crystal  space group  system  method  remark  result  expt.
K2Zn(CN)4  Fd-3m, #227  -  revPBE  -  bulk modulus 14 GPa  -
thortveitite-type Mn2P2O7  -  -  LDA  -  lattice constant a 6.525 Å; lattice constant b 8.382 Å; lattice constant c 4.503 Å; cell angle β 102.66 degrees  a = 6.62, b = 8.578, c = 4.538 Å (powder, 296 K, X-ray diffraction, on the paper's own axes)
RhAs3  Im-3, #204  -  revPBE+D3  -  isotropic shear modulus 78.9 GPa; isotropic Young's modulus 197 GPa; isotropic Poisson's ratio 0.252; elastic constant C11 248 GPa; elastic constant C12 74.9 GPa; elastic constant C13 74.9 GPa  -
Co3O4  Fd-3m, #227  -  B3LYP  -  spin moment of Co 2.46 μB  ordered moment = 3.02 μB (normal spinel, for Co)
DyFeO3  Pnma  -  HSE06+D3  in its own antiferromagnetic order; 4f moments left out  net moment 0.00 μB/atom  -
rock-salt NaBr  -  -  PBE0  of the electrons alone, at long wavelengths  refractive index 1.64; birefringence 0.000  refractive index = 1.615 (n_infinity, electronic long-wavelength limit)
Ni2Mo3O8  P63mc  -  revPBE  -  spin moment of Ni 1.50 μB  ordered moment = 1.1 μB (hexagonal, polar honeycomb M2Mo3O8 type, single crystal, for Ni, 2 K, single-crystal neutron diffraction)
monoclinic MoO2  P21/c, #14  -  MS2  -  lattice constant a 5.534 Å; lattice constant b 4.869 Å; lattice constant c 5.633 Å; cell angle β 120.23 degrees  a = 4.86, c = 2.79 Å (distorted rutile, rutile-type subcell of distorted structure, on the paper's own axes)
defect chalcopyrite CdGa2S4  I-4  -  HSE06  -  computed band gap 3.27 eV  band gap = 3.44 eV (defect chalcopyrite, 298 K)
Re2P  Pnma  -  r²SCAN+rVV10, corrected for spin-orbit coupling  -  energy of formation -0.28 eV/atom  -
α-AgGaO2  R-3m, #166  -  HSEsol  -  elastic constant C33 486 GPa; elastic constant C44 14.0 GPa; elastic constant C66 86.7 GPa  -
karrooite (MgTi2O5)  Cmcm  -  PBEsol  -  energy of formation -3.08 eV/atom  formation enthalpy = -2509 kJ/mol (298 K, NIST-JANAF thermochemical tables)
Bi2I4O13  P212121, #19  structure relaxed at the r²SCAN level  PBEsol-1/2  -  computed band gap 4.29 eV  -
La4InSbS9  P41212, #92  -  RPBE  -  volume 26.7 Å³/atom  volume = 24.90 Å³/atom (293 K, diffraction)
Pt  Fm-3m  -  PBE0  -  spin moment of Pt 0.57 μB  -
B11 TiAg  P4/nmm  -  vdW-DF3-opt2  -  volume 16.9 Å³/atom  TiAg (P4/mmm): volume = 17.17 Å³/atom (diffraction)
CsGeB3O7  Pna21, #33  -  rVV10  -  computed band gap 4.29 eV  band gap = 5.76 eV
CsH2PO4  P21/m  -  revPBE  -  energy of formation -1.71 eV/atom  formation enthalpy = -374 kcal/mol (298 K)
Rh2S3  Pbcn  -  r²SCAN+D3  -  lattice constant a 8.471 Å; lattice constant b 5.980 Å; lattice constant c 6.135 Å  a = 8.462, b = 5.985, c = 6.138 Å (diffraction, on the paper's own axes)
Nb2CAs MAX phase  P63/mmc  -  PBE  the same as without the splitting, since it is a metal in PBE  highest phonon at Γ with LO-TO splitting 601 cm⁻¹  -
C15 ZrV2  -  -  r²SCAN  -  volume 17.0 Å³/atom  volume = 17.01 Å³/atom (diffraction)
Na2SiO3  Cmc21, #36  -  optB86b-vdW  -  volume 13.0 Å³/atom  volume = 12.58 Å³/atom (diffraction)
gillespite (BaFeSi4O10)  -  -  revTPSS  -  bulk modulus 83 GPa  bulk modulus = 62 GPa (gillespite I (tetragonal), single crystal, isothermal, static compression)
1T-TiS2  -  -  MACE-MPA-0 (a learned potential that was trained on PBE), at its own relaxed structure and not DFT's  -  energy of formation -1.28 eV/atom  formation enthalpy = -1.4064 eV/atom (A (low-temperature solid), 298 K)